First-principles data

| formula | space group | case | theory | result | experimental value |
|---|---|---|---|---|---|
| LaSi$_{2}$TaO$_{8}$ | No. 119 | - | GGA-PBEsol | cell parameter a 6.864 angstrom; unit cell dimension c 5.987 angstrom; density 5.934 g/cm^3; average nearest-neighbour interatomic distance 1.744 angstrom; shortest interatomic distance 1.635 angstrom | - |
| W3MoS4Se4 | P-6m2 | Cl substituting for Se (next to 3 Mo), 1 in 12 | PBE+D3(BJ) | cell parameter a 3.201 angstrom; unit cell dimension c 24.89 angstrom; average distance from the dopant site to its 3 nearest neighbors 2.478 angstrom; volume change per atom -0.635 % | - |
| NiFe | No. 66 | - | GGA-PBE | cell parameter a 5.025 angstrom; b lattice parameter 7.233 angstrom; unit cell dimension c 4.996 angstrom; density 8.379 g/cm^3; average nearest-neighbour interatomic distance 2.498 angstrom; shortest interatomic distance 2.498 angstrom | NiFe (tetrataenite, P4/mmm): density = 8.275 g/cm³ (calculated from cell) |
| Ce$_{2}$BiO$_{2}$ | No. 139 | - | GGA-PBEsol | cell parameter a 3.974 angstrom; unit cell dimension c 12.77 angstrom; density 8.585 g/cm^3; average nearest-neighbour interatomic distance 2.542 angstrom; shortest interatomic distance 2.315 angstrom | a = 4.037, c = 13.746 Å (ThCr2Si2-type, powder, diffraction) |
| rock-salt NaI | - | - | r²SCAN | cell parameter a 6.446 angstrom; density 3.717 g/cm^3; average nearest-neighbour interatomic distance 3.223 angstrom; shortest interatomic distance 3.223 angstrom | a = 6.473 Å (fcc, 298 K), density = 3.67 g/cm³ |
| tsumoite (BiTe) | - | - | PBE+D3(BJ) | cell parameter a 4.423 angstrom; unit cell dimension c 23.76 angstrom | a = 6.47 Å (298 K) |
| NbP | I41md | - | GGA-PBEsol | cell parameter a 3.320 angstrom; unit cell dimension c 11.29 angstrom; density 6.609 g/cm^3; average nearest-neighbour interatomic distance 2.519 angstrom; shortest interatomic distance 2.519 angstrom | a = 3.325, c = 11.38 Å (NbP type, room-temperature phase), density = 6.5 g/cm³ (tetragonal, 298 K) |
| Al3In | R-3m | Pb substituting for In, under -1.5% of biaxial strain in the (111) plane, 1 in 9 | GGA-PBE | cell parameter a 5.923 angstrom; unit cell dimension c 7.656 angstrom; average distance from the dopant site to its 12 nearest neighbors 3.079 angstrom; volume change per atom 0.825 % | - |
| ordered Mg$_{0.5}$Zn$_{0.5}$Te | No. 156 | - | GGA-PBEsol | cell parameter a 4.398 angstrom; unit cell dimension c 21.91 angstrom | - |
| yavapaiite-type BaSnP$_{2}$O$_{8}$ | - | Si dopant on a P site, 25% Si doping | r²SCAN | cell parameter a 8.285 angstrom; b lattice parameter 5.331 angstrom; unit cell dimension c 7.853 angstrom; average distance from the dopant site to its 4 nearest neighbors 1.618 angstrom; volume change per atom 1.490 % | - |
| ordered Ge$_{0.3}$Si$_{0.7}$ | No. 44 | As dopant on a Si site (site 2 of 4), 2.86% As doping | GGA-PBEsol | cell parameter a 3.899 angstrom; b lattice parameter 19.50 angstrom; unit cell dimension c 5.498 angstrom; average distance from the dopant site to its 4 nearest neighbors 2.463 angstrom; volume change per atom 0.007 % | - |
| CuPt-ordered InGaAs2 | R3m | - | r²SCAN | cell parameter a 4.164 angstrom; unit cell dimension c 20.47 angstrom | - |